Calculated properties

## elpasolite cesium sodium yttrium chloride
PBE results
remark: without LO-TO splitting
highest zone-center phonon frequency: 271 cm⁻¹
lab value: highest zone-centre phonon = 285 cm⁻¹ (Raman spectroscopy)

## Li6O2ClBr [No. 123], (001) biaxial strain, ε = +1%
LDA results
remark: without LO-TO splitting
highest zone-center phonon frequency: 615 cm⁻¹

## LaIn2BO6 [R32]
MACE-MPA-0 (machine-learned potential) results
remark: without LO-TO splitting
highest zone-center phonon frequency: 982 cm⁻¹

## Ge5Si [P-3m1], -3% biaxial strain in the (0001) plane, other dimensions held
LDA results
remark: without LO-TO splitting
highest zone-center phonon frequency: 422 cm⁻¹

## B2 RuAl [Pm-3m], +1% biaxial strain in the (111) plane, other dimensions held
PET-MAD-S 1.6 (machine-learned potential) results
remark: without LO-TO splitting
highest zone-center phonon frequency: 317 cm⁻¹

## MoWS4 [No. 187], using the WMoSe4 cell parameters
r2SCAN+rVV10 results
remark: without LO-TO splitting
highest zone-center phonon frequency: 447 cm⁻¹

## Ga2TeSe [No. 160]
PET-OMat-S+D3(BJ) (machine-learned potential) results
remark: without LO-TO splitting
highest zone-center phonon frequency: 284 cm⁻¹

## fluorite-type nickel disilicide, under uniaxial strain of -1.5% in the [001] direction
PET-MAD-S 1.6 (machine-learned potential) results
remark: without LO-TO splitting
highest zone-center phonon frequency: 354 cm⁻¹